Simulation summary

DFT-PBEsol predicts that Mo3Te3Tl in P63/m, No. 176 (+0.75% uniaxial strain along [11-20]) has a c-axis length of 4.557 angstrom, a calculated density of 8.309 g/cm3, a mean NN distance of 2.831 angstrom, a minimum first-shell coordination distance d_min of Mo of 2.639 angstrom, a maximum distance from Mo to its first-shell neighbors of 2.847 angstrom and a mean transverse strain ε_trans of -0.171 %. When unstrained Mo3Te3Tl (P63/m) is measured, c = 4.594 Å.
vdW-DF predicts that S2W in R3m, No. 160 (at 3 GPa) has a volume per atom of 18.4 Å³/atom. Measurements on S2W (R3m) at ambient pressure find a volume of 17.74 Å³/atom (diffraction).
PET-MAD-S 1.6 (machine-learned potential) predicts that CsCl-type CaCd has a volume per atom of 27.7 Å³/atom.
WC gives V4Zn5 in I4/mmm, No. 139 (+0.8% biaxial strain in the (001) plane) an electronic density of states near the Fermi level (within about 0.2 eV) of 0.671 states/eV per atom.
rev-vdW-DF2 predicts that CdI2-type Br2Fe (on the lattice of CoBr2) has a min. optical phonon freq. at Γ (imag. as negative) of 95.19 cm-1.
CHGNet 0.3.0 (machine-learned potential) predicts that SZn in P63/mmc, No. 194 (on the lattice of NiS) (remark: without LO-TO splitting) has a highest optical phonon frequency at Γ of 391 cm-1. When unstrained SZn (F-43m) is measured, the highest zone-centre phonon is 277 cm⁻¹ (Raman scattering at room temperature).
MACE-MPA-0+D3(BJ) (machine-learned potential) gives MoSe4Te4W3 in Cm, No. 8 a volume per atom of 22.6 Å³/atom.
GFN1-xTB (tight binding) gives AlAs2Ga in P3m1, No. 156 (-0.8% biaxial strain in the (0001) plane) a volume per atom of 22.5 Å³/atom.
revTPSS gives Co4Si4TiV3 in Pm, No. 6 (+1.6% uniaxial strain along [100], other dimensions held) an electronic density of states near the Fermi level (within about 0.4 eV) of 0.715 states/eV per atom.
DFT-PBEsol gives AlGaInN3 in Cm, No. 8 (-1.5% biaxial strain in the (001) plane) a theoretical band gap of 1.30 eV.
DFT-PBEsol gives MoSiC2 in P3m1 an electronic density of states near the Fermi level (within about 0.2 eV) of 0.409 states/eV per atom, a Voigt–Reuss–Hill shear modulus of 82.61 GPa, an isotropic Young's modulus in the Voigt–Reuss–Hill (VRH) scheme of 221.3 GPa, an elastic modulus C11 of 342.9 GPa, an elastic modulus C12 of 158.9 GPa and an elastic modulus C13 of 152.2 GPa.
DFT (LDA) predicts that Ga2Th in P6/mmm, No. 191 (+1.5% biaxial strain in the (0001) plane) (remark: doubtful) has an average electron speed at the Fermi level of 4.193 10⁵ m/s.
DFT-PBEsol gives Ag3InO2 in Cmce, No. 64 a volume per atom of 18.5 Å³/atom.
LAK gives CoO2Pd delafossite (+2% biaxial strain in the (0001) plane) an average electron speed at the Fermi level of 5.629 10⁵ m/s, an elastic strain energy of 9.189 meV per atom and an average of the two in-plane principal stresses (tension taken as positive) of 6.907 GPa.
DFT-r2SCAN predicts that CoNi3 in Cmmm (+2% biaxial strain in the (001) plane) has a total magnetic moment per atom of 1.01 μ_B/atom. Experiment gives unstrained CoNi3 (alloy, Fm-3m) a saturation moment per atom of 0.9625 μB (magnetic induction).
DFT-PBEsol gives GeSe2 in P-3m1, No. 164 (remark: doubtful: it includes the strain energy of another functional's geometry) a relative energy vs. the I-42d polymorph of 30.11 meV per atom.